| Formula | Symmetry | System | Method | Remark | Enthalpy of formation [eV per atom] | measured |
|---|---|---|---|---|---|---|
| As2Te3 | C2/m | sheet, 1 layer | PBE+D3(BJ) | - | 0.13 | - |
| CaMgF4 | Cmmm | - | GGA-PBEsol | doubtful: it includes the strain energy of another functional's geometry | -3.70 | - |
| ordered NiGe0.5Si0.5 | P2_1/m | - | optB88-vdW | - | -0.32 | - |
| GeHfSn2Si2N8 | Pm | - | r²SCAN | doubtful: it includes the strain energy of another functional's geometry | -0.62 | - |
| Ga5Al3N3As5 | P3m1 | - | GGA-PBE | doubtful: it includes the strain energy of another functional's geometry | -0.25 | - |
| Zr10AlGaSn6 | P-31m | - | rVV10 | doubtful: it includes the strain energy of another functional's geometry | -0.57 | - |
| CaAl2C2 | P2/m | - | r2SCAN+D3(BJ) | doubtful: it includes the strain energy of another functional's geometry | 0.05 | - |
| hexagonal Pd2Ge | P-62m | - | GGA-PBE | doubtful: it includes the strain energy of another functional's geometry | -0.51 | - |
| Sn2Ge2Hf3SiO16 | Pmm2 | - | GGA-PBE | doubtful: it includes the strain energy of another functional's geometry | -2.28 | - |
| Sb2STe2 | C2/m | - | LDA | doubtful: it includes the strain energy of another functional's geometry | -0.17 | - |
| SnGeSTe | R3m | - | r2SCAN+rVV10 | doubtful: it includes the strain energy of another functional's geometry | -0.24 | - |
| YScAs2 | P4/mmm | - | GGA-PBEsol | - | -1.45 | - |
| Cu4Ag2GaSn | Amm2 | - | GGA-PBEsol | - | 0.00 | - |
| InAlSe2Te | Cm | - | LDA | doubtful: it includes the strain energy of another functional's geometry | -0.48 | - |
| Y2Sc2InN5 | C2/m | - | r²SCAN | doubtful: it includes the strain energy of another functional's geometry | -1.63 | - |
| beta-Si3N4 | P6_3/m | - | RPBE | doubtful: it includes the strain energy of another functional's geometry | -0.92 | formation enthalpy = -828 kJ/mol (powder, 298.15 K, fluorine combustion calorimetry) |
| TiOCl | Pmmn | - | MACE-MPA-0 (machine-learned potential) | doubtful: it includes the strain energy of another functional's geometry | -2.42 | formation enthalpy = -184.2 kcal/mol (298 K) |
| ordered Mg0.5Zn0.5Se | P3m1 | - | PBE+D3 | doubtful: it includes the strain energy of another functional's geometry | -0.97 | - |
| YAlO3 | R-3 | - | GGA-PBEsol | - | -3.30 | YAlO3 (perovskite, Pnma): formation enthalpy = -1813.4 kJ/mol (298 K) |
| Mn2Pt2SnSb | R3m | - | GGA-PBEsol | - | -0.30 | - |
| PtNiGeSi | P4mm | - | PET-OMat-S (machine-learned potential) | - | -0.36 | - |
| ordered Ge0.5Si0.5O2 | P2_1/c | - | LDA | doubtful: it includes the strain energy of another functional's geometry | -2.56 | - |
| CsPbI2Cl | P4/mmm | - | GGA-PBE | - | -1.28 | - |
| BiTaS4 | Cm | 2D slab, 1 layer thick | PET-MAD-S 1.6 (machine-learned potential) | doubtful: it includes the strain energy of another functional's geometry | -0.61 | - |
| K3Zn2HgSb3 | R32 | - | GGA-PBE | - | -0.38 | - |
| HfTeS2 | P2_1/m | - | r2SCAN+rVV10 | doubtful: it includes the strain energy of another functional's geometry | -1.27 | - |
| Ga6Te3Se2S | - | sheet | MACE-MPA-0 (machine-learned potential) | - | -0.48 | - |
| ordered Al0.25In0.25Ga0.5Sb | P-42m | - | r²SCAN | - | -0.22 | - |
| RbRu2Ge2 | Fddd | - | MACE-MPA-0 (machine-learned potential) | - | -0.06 | - |
| Li2TaNbO6 | R3 | - | GGA-PBE | doubtful: it includes the strain energy of another functional's geometry | -2.64 | - |
| Hf3C2N | Immm | - | AM05 | doubtful: it includes the strain energy of another functional's geometry | -1.43 | - |
| LiAg2Br3 | Cmmm | - | GGA-PBEsol | - | -0.80 | - |